Simulation summary

ZnN$_{2}$H$_{4}$Te [#1], spin-paired calculation; r²SCAN+D4; volume: 12.9 Å³ per atom [observed: ZnN2H4Te (P21): volume = 13.15 Å³/atom (293 K, diffraction)]
ScIr$_{3}$B$_{2}$ [#191]; GGA-PBEsol; volume: 12.7 Å³ per atom
lanthanum copper oxytelluride [#129]; r²SCAN+rVV10; volume: 20.1 Å³ per atom
Sc2TaC2 [P3m1]; r²SCAN; volume: 14.6 Å³ per atom
InAlN$_{2}$ [#26]; HSE; volume: 12.7 Å³ per atom
pyrochlore yttrium dititanate; HSE; volume: 11.6 Å³ per atom [observed: volume = 11.70 Å³/atom (293 K, diffraction)]
Cu2ZnSiTeSe3 [P1]; HSE; volume: 22.8 Å³ per atom
ThZn$_{3}$ [#194]; r²SCAN; volume: 19.9 Å³ per atom
zirconium pentatelluride [#63]; rev-vdW-DF2; volume: 33.5 Å³ per atom
NdPa$_{2}$O$_{6}$ [#164]; HSE; volume: 13.7 Å³ per atom
GeW$_{2}$O$_{8}$ [#13]; HSE; volume: 11.2 Å³ per atom
In$_{5}$Se$_{8}$ [#216]; r²SCAN; volume: 27.2 Å³ per atom